| compound | symmetry | theory | average volume per atom [Å³ per atom] | experimental value |
|---|---|---|---|---|
| BaGaAlSe4 | I-4 | hybrid DFT (HSE06) | 30.2 | - |
| Ta₃Cs₂I₆Cl₃ | C2/m, monoclinic | rev-vdW-DF2 | 35.5 | - |
| AlN | Fm-3m | DFT (PBE) | 8.4 | AlN (P63mc): volume 10.43 Å³/atom (diffraction) |
| YScGe | R3m | DFT (r2SCAN) | 27.4 | - |
| AlSbO₃ | R-3, rhombohedral | optB86b-vdW | 14.1 | - |
| GaNi₃Mg₂H₂ | P4/mmm, tetragonal | DFT (r2SCAN) | 10.5 | - |
| LaZrSbO6 | P6322 | DFT (r2SCAN) | 14.6 | - |
| Li₄NCl | R-3m, rhombohedral | DFT (r2SCAN) | 12.5 | - |
| potassium hexabromostannate(IV) (K₂SnBr₆) | R3, rhombohedral | r2SCAN+rVV10 | 37.5 | - |
| LiHfIrGe | F-43m | DFT (PBE) | 15.3 | - |
| TlYLi | P-62m, hexagonal | DFT (r2SCAN) | 24.0 | - |
| LiKSe | P4/nmm, tetragonal | DFT (r2SCAN) | 24.4 | volume 24.62 Å³/atom (diffraction) |
| AgBS₂ | I-42d, tetragonal | r2SCANh | 16.1 | - |
| CdZnF4 | I41/amd | DFT (r2SCAN) | 11.7 | - |
| Hg₂TlNaF₆ | Pmc2₁, orthorhombic | r2SCAN+rVV10 | 15.5 | - |
| HoCrN3 | C2/c | DFT (PBE) | 13.3 | - |
| RhCrP | P-62m, hexagonal | DFT (PBE) | 13.3 | - |
| uranium(IV) oxysulfide (UOS) | P4/nmm, tetragonal | DFT (r2SCAN) | 16.6 | volume 16.43 Å³/atom (100 K, diffraction) |
| SnHgLi₂Se₄ | I-42m, tetragonal | r2SCAN+rVV10 | 25.7 | - |
| LiYW2O8 | P2 | DFT (r2SCAN) | 12.3 | - |
| NaCsSe | P4/nmm, tetragonal | DFT (PBE) | 34.7 | volume 33.56 Å³/atom (diffraction) |
| UAlSi | P-6m2 | DFT (r2SCAN) | 20.4 | - |
| LaNi2Ru3 | P6/mmm | DFT (PBEsol) | 15.6 | - |
| Nb5Rh3 | P-4m2 | DFT (PBE) | 16.6 | - |
| Ca₂LiSi | P6₃/mmc, hexagonal | DFT (r2SCAN) | 24.0 | - |
| Li2Mn5O11 | C2/m | r2SCAN+U | 10.3 | - |
| Co₂CsS₂ | I4/mmm, tetragonal | DFT (PBE) | 20.0 | - |
| ZrFeCsSe₃ | Cmcm, orthorhombic | r2SCAN+rVV10 | 26.6 | - |
| copper(II) metasilicate (CuSiO₃) | Pmma, orthorhombic | r2SCAN+rVV10 | 11.2 | CuSiO3 (R-3): volume 15.50 Å³/atom (diffraction) |
| TiLuO₃ perovskite | - | r2SCAN+rVV10 | 11.1 | - |
| Be₈NiB | R3m, rhombohedral | DFT (r2SCAN) | 7.9 | - |
| Cu₇Ca₄P₅ | R3m, rhombohedral | DFT (r2SCAN) | 16.8 | - |